| Crystal | Symmetry | Functional | Remark | Formation energy [eV per atom] | measured |
|---|---|---|---|---|---|
| Cd5Al3 | Amm2 | DFT-LDA | doubtful: it includes the strain energy of another functional's geometry | 0.10 | - |
| orthorhombic SiS2 | Ibam | PBE+D3 | doubtful: it includes the strain energy of another functional's geometry | -0.74 | formation enthalpy = -250 kJ/mol, or -0.88 eV/atom (298 K, thermochemical tables) |